| crystal | symmetry | case | lab value | theory | remark | result |
|---|---|---|---|---|---|---|
| AuInPd4 | Cmmm | - | - | HSEsol | - | electronic DOS in a window of about ±0.2 eV centered on the Fermi energy 0.249 states/eV per atom |
| Ca3N6W2 | I4/mmm | under biaxial strain of +1% in the (001) plane | - | PET-OMat-S (machine-learned potential) | - | energy relative to the unstrained structure 1.619 meV per atom; mean in-plane stress σ_∥ (positive = tensile) 2.726 GPa |
| NbS6W2 | Cm | - | - | r2SCAN+D3(BJ) | - | enthalpy of formation -1.08 eV atom⁻¹ |
| MoCoGaC | P63mc | - | - | HSE | - | enthalpy of formation 0.05 eV atom⁻¹ |
| Au8Hf | I4/mmm | - | - | GGA-PBEsol | - | enthalpy of formation -0.19 eV atom⁻¹ |
| Ba4GaO8Ta | Cmmm | - | - | mBJ | doubtful | direction-averaged hole mass m_h (harmonic mean) 2.132 m₀ |
| wurtzite-stannite Cu2Se4SiZn | - | external pressure of 1 GPa | - | GGA-PBEsol | - | average volume per atom 20.5 Å^3/atom |
| hollandite O2Ti | I4/m | - | O2Ti (P42/mnm): volume = 10.39 Å³/atom (diffraction) | r²SCAN | - | average volume per atom 12.9 Å^3/atom |
| AgAlY | Pnma | - | - | r²SCAN | - | compression modulus 81 GPa |
| BaCuO2 | Cmmm | +1.6% uniaxial strain parallel to [010] | - | WC | - | average volume per atom 15.1 Å^3/atom |
| As4ReRh3 | Pm | +2% (001) biaxial strain, out-of-plane dimension fixed | - | HSEsol | - | electronic DOS in a window of about ±0.2 eV centered on the Fermi energy 0.383 states/eV per atom; energy relative to the unstrained structure 16.61 meV per atom; mean in-plane stress σ_∥ (positive = tensile) 8.443 GPa |
| AlGa3In2Zn2 | Immm | - | - | SevenNet-l3i5 (machine-learned potential) | - | average volume per atom 20.1 Å^3/atom |
| NbSeTa | Imma | - | - | HSE03 | - | calculated bandgap 0.00 eV |
| scheelite LuO4V | - | - | LuO4V (zircon-type, I41/amd): density = 6.266 g/cm³ (single crystal, 296 K, X-ray density, single-crystal X-ray diffraction) | r²SCAN | - | lattice parameter a 4.983 Å; lattice constant c 11.01 Å; ρ_calc 7.046 g/cm^3; nearest-neighbor distance averaged over all atoms 1.825 Å; smallest first-neighbour distance of vanadium 1.729 Å; maximum first-shell bond length around vanadium 1.729 Å |
| Tl2NbO3F | I4mm | - | - | BLYP | - | direction-averaged hole mass m_h (harmonic mean) 1.748 m₀ |
| Cl3Np | P63/m | - | - | GGA-PBEsol | - | compression modulus 39 GPa |
| KAsS3 | Immm | - | - | GGA-PBEsol | - | average volume per atom 26.4 Å^3/atom |
| CaCo2LaSi4 | Amm2 | - | - | PET-OMat-S (machine-learned potential) | - | enthalpy of formation -0.62 eV atom⁻¹ |
| Nb2TiWC4 | P3m1 | - | - | r2SCAN+SOC | - | enthalpy of formation -0.17 eV atom⁻¹ |
| HfSn2S5Se | Cm | at 1.5 GPa | - | r2SCAN+rVV10 | - | lattice parameter a 13.33 Å; lattice constant b 3.651 Å; lattice constant c 8.546 Å; ρ_calc 5.383 g/cm^3; nearest-neighbor distance averaged over all atoms 2.556 Å; smallest first-neighbour distance of tin 2.547 Å |
| Sr2AgHgBi2 | P3m1 | -1.5% biaxial strain in the (0001) plane | - | LDA | - | electronic DOS in a window of about ±0.4 eV centered on the Fermi energy 0.255 states/eV per atom |
| CePd2Zn3 | P6/mmm | - | - | LDA | - | calculated bandgap 0.00 eV |
| C5FeS5 | C2/c | - | - | HSE12 | - | calculated bandgap 3.06 eV |
| B2CSe | I-42d | - | - | GGA-PBEsol | - | average volume per atom 9.7 Å^3/atom |